Simulation summary

When Ca2PdCuAl4 intermetallic (#38) is calculated with MACE-MPA-0 (machine-learned potential), the mean atomic volume is 19.4 Å³/atom.
We ran r2SCAN meta-GGA on YCuPb (P63mc) and found that its mean atomic volume is 22.4 Å³/atom.
We ran DFT-LDA on the scandium bismuth oxide ScBiO4 (#65) and found that its mean atomic volume is 12.5 Å³/atom.
We ran PET-MAD-S 1.6+D3(BJ) (machine-learned potential) on Po6Bi4As2Se3 (#12) and found that its mean atomic volume is 32.5 Å³/atom.
When MgLaSc2Pd4 intermetallic (#166) is calculated with DFT (PBEsol), the mean atomic volume is 19.1 Å³/atom.
We ran HSE06 hybrid DFT on Mg2Cd4Y3Ag3 intermetallic (#44) and found that its mean atomic volume is 21.9 Å³/atom.
We ran MACE-MPA-0 (machine-learned potential) on Ba4Mg3Ag intermetallic (#123) and found that its mean atomic volume is 39.4 Å³/atom.
We ran r2SCAN meta-GGA on the potassium calcium arsenide KCaAs (#129) and found that its mean atomic volume is 33.4 Å³/atom.
We ran r2SCAN meta-GGA on RhSb (Pnma) and found that its mean atomic volume is 18.6 Å³/atom. Experiment gives it a volume of 18.23 Å³/atom (diffraction).
When MgCd4S3Se2 (#160) is calculated with r2SCAN meta-GGA, the mean atomic volume is 26.2 Å³/atom.
When Ca3Ir2Zn3 intermetallic (#63) is calculated with MACE-MPA-0 (machine-learned potential), the mean atomic volume is 21.6 Å³/atom.
We ran MACE-MPA-0+D3(BJ) (machine-learned potential) on Cs6BiSbTe6 (#160) and found that its mean atomic volume is 47.1 Å³/atom.
When TaNb3Ni8Cu4 (Fmm2) is calculated with r2SCAN meta-GGA, the mean atomic volume is 12.4 Å³/atom.
We ran PET-MAD-S 1.6 (machine-learned potential) on the sodium calcium tantalum nitride Na3CaTa4N8 (#166) and found that its mean atomic volume is 11.8 Å³/atom.
When RuRhCoAl intermetallic (#156) is calculated with r2SCAN meta-GGA, the mean atomic volume is 13.2 Å³/atom.
We ran r2SCAN meta-GGA on Cu2InAlTe4 (I-42m) and found that its mean atomic volume is 28.8 Å³/atom.
We ran PET-OMAD-S (machine-learned potential) on GaAl3AsP2Bi (#8) and found that its mean atomic volume is 23.4 Å³/atom.
When the cesium cadmium fluoride Cs2CdF4 (#139) is calculated with PET-OMat-S+D3(BJ) (machine-learned potential), the mean atomic volume is 21.7 Å³/atom.
When Sn4TeS7 (P3m1) is calculated with rVV10, the mean atomic volume is 25.0 Å³/atom.
We ran PET-OMat-S (machine-learned potential) on Zr2Ni2Sn (P42/mnm) and found that its mean atomic volume is 17.2 Å³/atom. As measured, Zr2Ni2Sn (P4/mbm) has a volume of 17.05 Å³/atom (diffraction).
We ran DFT (PBEsol) on the iron niobium oxide Fe2Nb2O7 (#12) and found that its mean atomic volume is 13.1 Å³/atom.
When NaLiO2 (Cmmm) is calculated with HSE06 hybrid DFT, the mean atomic volume is 12.5 Å³/atom.
We ran DFT (PBEsol) on LaZr8 intermetallic (#139) and found that its mean atomic volume is 23.1 Å³/atom.
When In3LaY2Ga3 (Amm2) is calculated with DFT (PBEsol), the mean atomic volume is 23.1 Å³/atom.